First-principles data

At the HSE06+D3(BJ) level, Hf2Se4BrCl3 [P1] shows a formation energy of -1.4 eV/atom.
At the DFT-LDA level, Ca4Zn2SbAsBi2 [Cm] (remark: doubtful: it includes the strain energy of another functional's geometry) shows a formation energy of -0.8 eV/atom.
At the SCAN level, Mg2HfZrRh4 [P4/mmm] (remark: doubtful: it includes the strain energy of another functional's geometry) shows a formation energy of -1.0 eV/atom.
According to HSE06 hybrid DFT, NaCa2PO [P4/mmm] has a formation energy of -1.7 eV/atom.
At the DFT (PBEsol) level, MgMoPd6 [P4/mmm] shows a formation energy of -0.3 eV/atom.
According to DFT-LDA, MgGa2As2O7 [R32] (remark: doubtful: it includes the strain energy of another functional's geometry) has a formation energy of -2.0 eV/atom.
According to DFT (PBEsol), CdHg2ZnS4 [P3m1] has a formation energy of -0.4 eV/atom.
According to rSCAN, Mg2CuGaSe4 [I-42m] (remark: doubtful: it includes the strain energy of another functional's geometry) has a formation energy of -1.0 eV/atom.
At the HSE06 hybrid DFT level, Ta3W2Ru [Cmm2] shows a formation energy of -0.1 eV/atom.
At the MACE-MPA-0 (machine-learned potential) level, Mg2PbGeAs4 [I-4] shows a formation energy of -0.2 eV/atom.
According to PBEsol+D3(BJ), HgGaAlSeTe3 [P1] (remark: doubtful: it includes the strain energy of another functional's geometry) has a formation energy of -0.3 eV/atom.
At the LAK level, InAl2BP4 [Amm2] (remark: doubtful: it includes the strain energy of another functional's geometry) shows a formation energy of -0.3 eV/atom.
According to DFT-LDA, Mg4VSbAs6 [Cm] (remark: doubtful: it includes the strain energy of another functional's geometry) has a formation energy of -0.2 eV/atom.
According to HSE06 hybrid DFT, Pt2CoIn [P4/mmm] has a formation energy of -0.5 eV/atom.
At the SevenNet-l3i5 (machine-learned potential) level, Na2HOBr [P2_1/m] shows a formation energy of -1.5 eV/atom.
At the MS2 level, silver indium telluride [I-42m] (remark: doubtful: it includes the strain energy of another functional's geometry) shows a formation energy of -0.2 eV/atom. Experimentally, AgInTe2 (I-42d) has a formation enthalpy of -115.1 kJ/mol, or -0.2982 eV/atom (powder, 298 K, solid-state EMF at 420-489 K).